First-principles data

1. rhombohedral GeBi2Te4 (space group R3m, No. 160): rev-vdW-DF2 volume 32.6 Å³/atom; vs experiment: GeBi2Te4 (R-3m): volume 29.61 Å³/atom (diffraction)
2. monoclinic Bi3SbSe2Te4 (space group Pm, No. 6), nanosheet, layer number N = 1: MACE-MPA-0+D3(BJ) (machine-learned potential) cleavage energy 0.45 J/m2
3. trigonal ordered Sn0.25Si0.75C (space group P3m1, No. 156), (11-20) surface plane, film thickness 6.4 Å: PBEsol electron affinity 4.56 eV
4. rhombohedral Co3PtGeSi3 (space group R3, No. 146), Ga-on-Co substitution, dopant: Ga, 8.33%: PBE lattice constant a 6.525 Å, lattice constant c 8.200 Å, mean distance from the doped site to its 13 nearest neighbours 2.711 Å, change in volume per atom 2.615 %